DFT results

Formula  Symmetry  Functional  Remark  Result  observed
InTeCl  P2$_{1}$/c  HSE06  -  computed smallest direct gap 2.53 eV  -
LiYMgWO$_{6}$  P2$_{1}$  HSE06  -  computed smallest direct gap 5.15 eV  -
Sr$_{6}$YGa(BO$_{3}$)$_{6}$  R$\bar{3}$  HSE06  -  computed smallest direct gap 6.60 eV; computed band gap including spin-orbit coupling 6.53 eV  -
Ga$_{2}$Te$_{3}$  Cc  r²SCANh  -  computed smallest direct gap 1.71 eV; computed band gap including spin-orbit coupling 1.26 eV; calculated density 5.43 g/cc; energy relative to the most stable decomposition products -3 meV/atom  Ga2Te3 (cubic, F-43m): density 5.57 g/cm³ (298 K); Ga2Te3 (sphalerite type, F-43m): band gap 1.1 eV
CaSc2S4  Pnma  r²SCAN+rVV10  -  computed smallest direct gap 1.59 eV  -
Ag$_{2}$HgSnTeS$_{3}$  Cm  HSE06  -  computed smallest direct gap 0.65 eV  -
ordered AgAlSe$_{0.5}$S$_{1.5}$  C2  B3LYP  -  computed smallest direct gap 3.16 eV; computed band gap including spin-orbit coupling 3.09 eV; calculated density 3.98 g/cc; energy relative to the most stable decomposition products 4 meV/atom  -
CaB$_{2}$C$_{2}$  I4/mcm  HSE06  -  computed smallest direct gap 1.66 eV; calculated density 2.70 g/cc; energy relative to the most stable decomposition products -61 meV/atom  -
SrLaTa$_{2}$O$_{3}$N$_{3}$  Cm  HSE06  -  computed smallest direct gap 2.30 eV; computed band gap including spin-orbit coupling 2.22 eV; calculated density 8.52 g/cc; energy relative to the most stable decomposition products -1 meV/atom  -
Nd$_{2}$O$_{3}$  R$\bar{3}$c  HSE06  4f levels left out  computed smallest direct gap 5.65 eV  Nd2O3 (Ia-3): optical gap 4.8 eV (give or take 0.1, at an unstated temperature, by spectroscopic ellipsometry, on an epitaxial film)
In$_{5}$SnSb$_{3}$Te  P1  HSEsol  -  computed smallest direct gap 0.34 eV; computed band gap including spin-orbit coupling 0.11 eV; calculated density 5.72 g/cc; energy relative to the most stable decomposition products 13 meV/atom  -
PbPo  Fm$\bar{3}$m  HSE06  -  computed smallest direct gap 0.68 eV; computed band gap including spin-orbit coupling 0.00 eV; calculated density 9.43 g/cc; energy relative to the most stable decomposition products -153 meV/atom  density 9.6 g/cm³ (halite)
Dy$_{2}$Te$_{4}$O$_{11}$  C2/c  HSE06  4f levels left out  computed smallest direct gap 4.82 eV; computed band gap including spin-orbit coupling 4.69 eV  -
LiGe$_{3}$SbTe$_{5}$  R3m  HSE06+D3  -  computed smallest direct gap 0.82 eV; calculated density 6.38 g/cc; energy relative to the most stable decomposition products 14 meV/atom  -
Sr$_{3}$In$_{2}$P$_{4}$  C2/c  HSE06  -  computed smallest direct gap 1.81 eV; computed band gap including spin-orbit coupling 1.81 eV  -
ZrTi$_{2}$O$_{6}$  P1  HSE06  -  computed smallest direct gap 4.38 eV; computed band gap including spin-orbit coupling 4.38 eV  -
columbite TiO$_{2}$  -  HSE06  -  computed smallest direct gap 4.30 eV; calculated density 4.37 g/cc; energy relative to the most stable decomposition products 29 meV/atom  density 4.33 g/cm³ (columbite TiO2-II); TiO2 (anatase, I41/amd): smallest direct gap 3.5 eV
Ti$_{3}$Sn$_{2}$O$_{10}$  Cmm2  r²SCANh  -  computed smallest direct gap 3.14 eV; computed band gap including spin-orbit coupling 3.14 eV; calculated density 5.46 g/cc; energy relative to the most stable decomposition products 36 meV/atom  -
BaZr$_{2}$O$_{5}$  Pnma  r²SCANh  -  computed smallest direct gap 5.50 eV; computed band gap including spin-orbit coupling 5.30 eV; calculated density 5.35 g/cc; energy relative to the most stable decomposition products 89 meV/atom  -
CuMg$_{3}$O$_{4}$  I4/mcm  HSE06  -  computed smallest direct gap 2.63 eV  -
AgZn$_{2}$GaS$_{4}$  I$\bar{4}$2m  HSE06  -  computed smallest direct gap 2.77 eV  -
post-titanite CaGe$_{2}$O$_{5}$  -  r²SCANh  -  computed smallest direct gap 4.79 eV; computed band gap including spin-orbit coupling 4.79 eV; calculated density 5.12 g/cc; energy relative to the most stable decomposition products -10 meV/atom  CaGe2O5 (phase not stated): density 4.86 g/cm³
Ho$_{2}$O$_{2}$(SO$_{4}$)  C2/c  HSE06  4f levels left out  computed smallest direct gap 7.22 eV; computed band gap including spin-orbit coupling 7.12 eV  -
CdPo  F$\bar{4}$3m  HSE06  -  computed smallest direct gap 0.14 eV; computed band gap including spin-orbit coupling 0.00 eV  -